Compound; Symmetry; Theory; Result; lab value
Hg2CdS3; C2; DFT (r2SCAN); cell volume per atom 24.4 Å^3/atom; -
hexagonal SnRbAs; P63mc; hybrid DFT (HSE06); theoretical direct gap Eg^dir 0.78 eV; -
Ba2ZrGeO6; Fm-3m; derived from the RPA on the volume (on PBEsol's orbitals); ρ_RPA 6.73 g/cm^3; -
Rh2FeSn; I4/mmm; DFT (r2SCAN); heat of formation -0.38 eV atom⁻¹; -
ZrNi3B2; P6/mmm; DFT (r2SCAN); net magnetization 0.25 μB/atom; -
monoclinic AgO; P21/c; hybrid DFT (HSE06); net magnetization 0.00 μB/atom; -
vacancy-ordered double perovskite Rb2TeCl6; -; hybrid DFT (HSE06); theoretical band gap Eg 3.27 eV; optical gap 2.38 eV (300 K, diffuse reflectance)
cubic Ir2PbS4; Fd-3m; DFT (r2SCAN); compression modulus 109 GPa; -
monoclinic MoCrLaO6; C2/m; r²SCAN+U; cell volume per atom 12.8 Å^3/atom; -
hexagonal MnZr5Sb3; P-62m; DFT (r2SCAN); "density ρ 7.64 g/cm^3; energy above the convex hull of competing phases 55 meV/atom; E_coh per atom 5.02 eV atom⁻¹; electronic density of states at the Fermi level N(EF) 0.57 per eV per atom"; -
monoclinic BiEuO4; P2/c; r²SCAN+rVV10; cell volume per atom 13.5 Å^3/atom; -
orthorhombic Cu2Y2O5; Pnn2; hybrid DFT (HSE06); electronic band gap at the HSE06 level 3.58 eV; -
cubic AlAgLi2; F-43m; DFT (r2SCAN); heat of formation -0.23 eV atom⁻¹; -
NaSbSe2; P63/mmc; r²SCAN+rVV10; net magnetization 0.00 μB/atom; -
brownmillerite-type Cr2Ca2O5; -; DFT (r2SCAN); heat of formation -2.69 eV atom⁻¹; -
tetragonal AgTl2LiTe4; I-42m; HSEsol; heat of formation -0.26 eV atom⁻¹; -
monoclinic VLi2SiO5; C2/m; r²SCAN+U; net magnetization 0.00 μB/atom; -
orthorhombic Fe3K2As4; Ibam; DFT (r2SCAN); "density ρ 4.30 g/cm^3; E_coh per atom 3.32 eV atom⁻¹"; -
trigonal ZrBr; P-3m1; DFT (PBE); theoretical band gap Eg 0.00 eV; -
cubic SnRu2U; Fm-3m; DFT (PBE); "maximum atomic magnetic moment μ_max 1.75 μB; saturation magnetization 0.32 T; magnitude of the spin polarization at the Fermi level 86 %; energy of the lowest non-ferromagnetic order relative to the ferromagnetic state 118.9 meV per magnetic atom"; -
cubic PuMnF6; Fm-3m; r²SCAN+U; "density ρ 4.51 g/cm^3; energy above the convex hull of competing phases -4 meV/atom"; -
cubic NbGaBa2O6; Fm-3m; r²SCANh; theoretical band gap Eg 4.64 eV; -
CsAg2TaTe4; P2; DFT (r2SCAN); heat of formation -0.55 eV atom⁻¹; -
monoclinic OsLi5O6; C2/m; DFT (r2SCAN); cell volume per atom 8.5 Å^3/atom; -